Simulation summary

As measured, PdScGe (P-62m) has a band gap of 0 eV (a metal, no gap). hybrid DFT (HSE06) gives hexagonal PdScGe (P-62m) a calculated band gap of 0.00 eV.
hybrid DFT (HSE06) gives rhombohedral PtNiO3 (R-3) a net spin moment of 0.00 μ_B/atom.
DFT (r2SCAN) predicts that tetragonal ZnCd2SeTe2 (I-4m2) has a frequency of the lowest Γ-point optical mode (negative values denote imaginary frequencies) of 40.57 cm-1.
hybrid DFT (HSE06) gives Mg3Pt3Ge (R-3m) a frequency of the lowest Γ-point optical mode (negative values denote imaginary frequencies) of -40.97 cm-1.
HISS predicts that tetragonal MoCs2Br5 (P4/mmm) (remark: not the ground state) has a G_VRH of 6.48 GPa, a Hill Young's modulus EH of 16.21 GPa, a C11 of 17.02 GPa, a C12 of 2.02 GPa, a C13 of 4.97 GPa and a C33 of 54.63 GPa.
hybrid DFT (HSE06) gives rhombohedral Mo4Mn (R-3m) (remark: not the ground state; doubtful) an atomic volume of 15.4 Å³/atom.
As measured, unstrained TaLiO3 (R3c) has a smallest direct gap of 4.9 eV (298 K). SCAN0 gives LiNbO3-type TaLiO3 (+0.8% (10-10) biaxial strain) a calculated minimum direct band gap of 6.362 eV.
DFT (r2SCAN) gives orthorhombic Al2PAs (Pmn21) a heat of formation of -0.69 eV atom⁻¹.